DFT results

Compound	Space group	Case	Method	Remark	Result	experimental value
Nb6V	R-3, No. 148	(0001)-plane biaxial strain: +1.5%	r2SCAN	-	lattice constant a 12.38 Å; lattice constant c 2.764 Å; density 8.262 g/cm³; mean distance to the nearest neighbour 2.764 Å; shortest distance from Nb to its first shell of neighbours 2.764 Å; longest distance from Nb to its first shell of neighbours 3.331 Å	-
Cd3S2Te2Zn	R3m, No. 160	(0001)-plane biaxial strain: -0.5%	HSE06	-	lattice constant a 4.302 Å; lattice constant c 42.61 Å; density 5.265 g/cm³; mean distance to the nearest neighbour 2.545 Å; shortest distance from Cd to its first shell of neighbours 2.531 Å; longest distance from Cd to its first shell of neighbours 2.833 Å	-
Ni3Sb4	C2/m, No. 12	at 5 GPa	r2SCAN	-	lattice constant a 12.11 Å; lattice constant b 3.972 Å; lattice constant c 5.369 Å; density 8.824 g/cm³; mean distance to the nearest neighbour 2.557 Å; shortest distance from Sb to its first shell of neighbours 2.517 Å	-
MgZn3Se4	P-43m	-	PBEsol	-	lattice constant a 5.713 Å; density 4.776 g/cm³; mean distance to the nearest neighbour 2.463 Å	-
cubic CuLaO3	-	-	r2SCAN	-	lattice constant a 3.841 Å; density 7.341 g/cm³; mean distance to the nearest neighbour 2.079 Å; shortest distance from Cu to its first shell of neighbours 1.920 Å; longest distance from Cu to its first shell of neighbours 1.920 Å	-
CN2Nb3	Immm, No. 71	-	r2SCAN	-	lattice constant a 3.127 Å; lattice constant b 4.409 Å; lattice constant c 9.559 Å; density 8.033 g/cm³; mean distance to the nearest neighbour 2.173 Å; shortest distance from N to its first shell of neighbours 2.214 Å	-
r-boron nitride	R3m, No. 160	-	r2SCAN+rVV10	-	lattice constant a 2.500 Å; density 2.340 g/cm³; mean distance to the nearest neighbour 1.444 Å; shortest distance from B to its first shell of neighbours 1.444 Å; longest distance from B to its first shell of neighbours 1.444 Å	a = 2.504, c = 10.01 Å (r-BN), density = 2.25 g/cm³ (rhombohedral)
CsH2Rb	P4/mmm, No. 123	(110)-plane biaxial strain: -2.4%	PBEsol	-	lattice constant a 3.611 Å; lattice constant c 7.099 Å; density 3.957 g/cm³; mean distance to the nearest neighbour 3.052 Å; shortest distance from Cs to its first shell of neighbours 3.111 Å; longest distance from Cs to its first shell of neighbours 3.187 Å	-
MnNi6Zn	P4/mmm, No. 123	-	PBEsol	-	lattice constant a 4.976 Å; lattice constant c 3.495 Å; density 9.065 g/cm³; mean distance to the nearest neighbour 2.474 Å	-
orthorhombic bismuth(III) selenide	-	-	r2SCAN	-	lattice constant a 12.35 Å; lattice constant b 4.136 Å; lattice constant c 11.63 Å; density 7.321 g/cm³; mean distance to the nearest neighbour 2.769 Å; shortest distance from Se to its first shell of neighbours 2.714 Å	a = 11.83, b = 4.09, c = 11.62 Å (diffraction, on the paper's own axes); Bi2Se3 (trigonal, R-3m): density = 7.4 g/cm³
Rh5Fe	P4/mmm	at 10 GPa	PBEsol	not the ground state	lattice constant a 2.634 Å; lattice constant c 10.97 Å; density 12.45 g/cm³; mean distance to the nearest neighbour 2.583 Å; shortest distance from Fe to its first shell of neighbours 2.532 Å; longest distance from Fe to its first shell of neighbours 2.634 Å	-
CoFe3Ni8	Cmmm, No. 65	(001)-plane biaxial strain: +1%	PBEsol	-	lattice constant a 4.962 Å; lattice constant b 14.88 Å; lattice constant c 3.473 Å; density 9.017 g/cm³; mean distance to the nearest neighbour 2.463 Å; shortest distance from Fe to its first shell of neighbours 2.461 Å	-
CoNi3Si4V4	Pmm2, No. 25	at 4 GPa	r2SCAN	-	lattice constant a 3.778 Å; lattice constant b 3.783 Å; lattice constant c 11.00 Å; density 5.822 g/cm³; mean distance to the nearest neighbour 2.295 Å; shortest distance from V to its first shell of neighbours 2.275 Å	-
chromium titanium aluminum carbide (TiCr2AlC2)	P63/mmc, No. 194	-	PBEsol	-	lattice constant a 2.879 Å; lattice constant c 17.68 Å; density 5.307 g/cm³; mean distance to the nearest neighbour 2.096 Å	a = 2.926, c = 17.867 Å (295 K, powder X-ray diffraction), density = 5.04 g/cm³ (ceramic)
CoGa2Ti6	P-62m, No. 189	-	r2SCAN	-	lattice constant a 7.296 Å; lattice constant c 3.085 Å; density 5.670 g/cm³; mean distance to the nearest neighbour 2.575 Å	-
tin ditelluride (SnTe2)	P63mc, No. 186	uniaxial strain ε = -1.5% along [0001]	r2SCAN+D3(BJ)	-	lattice constant a 4.167 Å; lattice constant c 12.54 Å; density 6.582 g/cm³; mean distance to the nearest neighbour 2.968 Å; shortest distance from Sn to its first shell of neighbours 2.963 Å; longest distance from Sn to its first shell of neighbours 2.978 Å	-